Computed values

Au<sub>2</sub>CsI<sub>3</sub> [Cmcm]
functional: DFT-PBE
conduction-band effective mass: 0.31 mₑ

In<sub>3</sub>NSb<sub>2</sub> [I-4m2]
functional: DFT-PBE
V/N: 28.2 Å³/atom

MoNbO<sub>5</sub> [Amm2], cell parameters taken from VMoO<sub>5</sub>
functional: hybrid DFT (HSE06)
magnetic moment: 0.10 μB/atom

CdFe2O4 [I41/amd], +4.5% shear strain between [110] and [001]
functional: DFT (r2SCAN)
calculated direct band gap: 1.042 eV
experiment: CdFe2O4 (alloy, Fd-3m): smallest direct gap 2.1 eV (film, 130 nm, optical absorption)

marcasite-type osmium diantimonide
functional: PET-MAD-S 1.6 (machine-learned potential)
remark: without LO-TO splitting
highest Γ-point phonon frequency: 227 cm⁻¹

FeMnPd<sub>6</sub> [P4/mmm]
functional: revTPSS
density of states within about 0.2 eV of the Fermi energy: 0.702 states/eV per atom
spin polarisation of the electronic states near the Fermi level: -16.25 %
largest local magnetic moment (spin contribution): 3.921 μB

K<sub>2</sub>O<sub>3</sub>PbSn [C2], (001)-plane biaxial strain: -1%
functional: PBE+D3(BJ)
elastic strain energy: 0.732 meV per atom
mean in-plane stress σ<sub>∥</sub> (positive = tensile): -0.552 GPa

Co<sub>4</sub>Fe<sub>2</sub>MnNi<sub>5</sub> [Pmmm], 4 GPa
functional: DFT-PBE
magnetic moment: 1.31 μB/atom

NiTa2O6 [P-1]
functional: vdW-DF-C09
largest local magnetic moment (spin contribution): 1.534 μB
experiment: NiTa2O6 (P42/mnm): ordered moment 1.6 μB (for Ni, 1.5 K, neutron powder diffraction)

GeHfO3 [Amm2]
functional: DFT (r2SCAN)
formation enthalpy: -2.62 eV per atom

SrCaCr2Bi4 [P4mm]
functional: SevenNet-0 (machine-learned potential)
remark: not the ground state
formation enthalpy: -0.21 eV per atom

rutile-type zirconium(IV) oxide, (100)-plane biaxial strain: -2.4%
functional: DFT-PBE
min. optical phonon freq. at Γ (imag. as negative): 121.0 cm⁻¹
one-third of the trace of the high-frequency dielectric tensor: 5.058
isotropically averaged refractive index n(λ → ∞): 2.249
experiment: unstrained ZrO2 (phase not stated): electronic permittivity 4.8 (from refractive index squared), refractive index 2.15

Ge<sub>4</sub>NiPd<sub>2</sub>Pt [Pm], (001)-plane biaxial strain: -3%
functional: DFT (r2SCAN)
density of states within about 0.2 eV of the Fermi energy: 0.330 states/eV per atom
elastic strain energy: 19.68 meV per atom
mean in-plane stress σ<sub>∥</sub> (positive = tensile): -6.904 GPa

molybdenum monocarbide [P3m1]
functional: DFT (LDA)
density of states within about 0.4 eV of the Fermi energy: 0.442 states/eV per atom

lead zirconate titanate 50/50 [Pmm2], (010)-plane biaxial strain: +0.5%
functional: DFT-PBEsol
unit-cell parameter a: 4.028 angstrom
length of lattice vector b: 7.906 angstrom
lattice constant c: 4.286 angstrom
theoretical density: 7.901 g/cm^3
average nearest-neighbor distance: 2.034 angstrom
shortest bond length from Pb to its first coordination sphere: 2.475 angstrom

As2Te3, sheet, -1.5% uniaxial strain along a shortest lattice vector
functional: PET-MAD-S 1.6+D3(BJ) (machine-learned potential)
min. optical phonon freq. at Γ (imag. as negative): 22.13 cm⁻¹